{"formula": "orthorhombic TaAu2", "sg": "Immm", "xc": "optB88-vdW", "V/N [Å³/atom]": 17.5}
{"formula": "LaAlRu2O6", "sg": "R3", "xc": "PBEsol", "V/N [Å³/atom]": 11.0}
{"formula": "tetragonal Pt6NiBi", "sg": "P4/mmm", "xc": "PET-OMat-S (machine-learned potential)", "V/N [Å³/atom]": 16.3}
{"formula": "B7NP6", "sg": "I-4m2", "case": "-1.5% biaxial strain in the (001) plane", "xc": "r²SCAN", "V/N [Å³/atom]": 10.5}
{"formula": "rhombohedral CBrAs", "sg": "R3m", "xc": "rVV10", "V/N [Å³/atom]": 28.5}
{"formula": "tetragonal Cs2CuAuCl6", "sg": "I4/mmm", "xc": "r²SCAN", "V/N [Å³/atom]": 28.2}
{"formula": "tetragonal Ca2Ta2Ni11Pd", "sg": "I4/mmm", "xc": "PBEsol", "V/N [Å³/atom]": 12.9}
{"formula": "rhombohedral InGa3Al3As7", "sg": "R3m", "case": "(0001) in-plane biaxial strain of -0.75%", "xc": "HSE06", "V/N [Å³/atom]": 23.4}
{"formula": "orthorhombic RhNiPt2Al4", "sg": "Imm2", "xc": "MACE-MPA-0 (machine-learned potential)", "remark": "doubtful: it relaxed to a cell whose proportions differ from the given one's by over 8%", "V/N [Å³/atom]": 13.8}
{"formula": "InAl3As3P", "sg": "Amm2", "xc": "GFN1-xTB (tight binding)", "V/N [Å³/atom]": 22.7}
{"formula": "trigonal Pt2Al3", "sg": "P-3m1", "xc": "rMS-RPBEl", "V/N [Å³/atom]": 16.1}
{"formula": "tetragonal Hf2ZrTiO8", "sg": "P-42m", "xc": "PBEsol", "V/N [Å³/atom]": 10.6}
{"formula": "C4H6O2", "sg": "P21/c", "case": "at 1.5 GPa", "lab value": "C4H6O2 (P21/c) at ambient pressure: volume 8.96 Å³/atom (180 K, diffraction)", "xc": "r2SCAN+D4", "V/N [Å³/atom]": 7.7}
{"formula": "Ag2Bi2ZrO4Se2", "sg": "I4/mmm", "case": "+1.5% biaxial strain in the (001) plane", "xc": "r²SCAN", "V/N [Å³/atom]": 16.9}
{"formula": "As", "sg": "Pm-3m", "lab value": "As (R-3m): volume 21.52 Å³/atom (299 K, diffraction)", "xc": "PBEsol", "V/N [Å³/atom]": 19.5}
{"formula": "cubic C6N4", "sg": "Pm-3m", "xc": "r2SCAN+D3(BJ)", "V/N [Å³/atom]": 6.5}
{"formula": "Pb2Si2CGe3", "sg": "Cmm2", "xc": "r²SCAN", "V/N [Å³/atom]": 22.9}
{"formula": "triclinic C14H14Cl2N2OZn", "sg": "P-1", "lab value": "volume 11.29 Å³/atom (293 K, diffraction)", "xc": "HSE06+D3", "V/N [Å³/atom]": 10.8}
{"formula": "monoclinic TiMo4Al", "sg": "C2/m", "xc": "r²SCAN", "V/N [Å³/atom]": 15.6}
{"formula": "cubic CaYSe2", "sg": "Fd-3m", "xc": "r²SCAN", "V/N [Å³/atom]": 24.8}
{"formula": "perovskite BiInO3", "sg": "Pna21", "case": "uniaxial [010] strain of -0.8%", "lab value": "unstrained BiInO3 (Pna21): volume 13.99 Å³/atom (diffraction)", "xc": "PET-OMAD-S (machine-learned potential)", "V/N [Å³/atom]": 13.9}
{"formula": "UPd2Al3", "sg": "P6/mmm", "xc": "r2SCAN-L", "remark": "not the ground state", "V/N [Å³/atom]": 17.9}
{"formula": "RbLiCuAs", "sg": "P21/m", "case": "+1% biaxial strain in the (001) plane", "xc": "HSE06", "V/N [Å³/atom]": 26.3}
{"formula": "Zn2Hg2SSe3", "sg": "P3m1", "xc": "HSE06", "V/N [Å³/atom]": 25.4}
{"formula": "tetragonal Ni4AuSn5", "sg": "P4/mmm", "xc": "MACE-MPA-0 (machine-learned potential)", "V/N [Å³/atom]": 17.7}
{"formula": "MgPbSnTe3", "sg": "P3m1", "case": "-1.5% uniaxial strain along [0001]", "xc": "LDA", "V/N [Å³/atom]": 29.0}
{"formula": "SnMo3SSe7", "sg": "P3m1", "xc": "rVV10", "V/N [Å³/atom]": 22.2}
{"formula": "VAu", "sg": "P4/mmm", "case": "+1.5% uniaxial strain along [001]", "xc": "OFR2", "V/N [Å³/atom]": 15.0}
{"formula": "tetragonal PtNi2Ge", "sg": "I-4m2", "xc": "MACE-MPA-0 (machine-learned potential)", "V/N [Å³/atom]": 12.8}
{"formula": "Zn2SiO4", "sg": "I-42d", "lab value": "Zn2SiO4 (R-3): volume 12.42 Å³/atom (diffraction)", "xc": "HSE06", "V/N [Å³/atom]": 11.5}
{"formula": "Al3Cu4", "sg": "I4/mmm", "case": "+0.5% uniaxial strain along [001]", "xc": "EAM (force field)", "V/N [Å³/atom]": 13.6}
{"formula": "tetragonal Li10Zn4O9", "sg": "P42/nmc", "case": "(001) in-plane biaxial strain of +1.5%", "xc": "r2SCAN+D3(BJ)-ATM", "V/N [Å³/atom]": 9.5}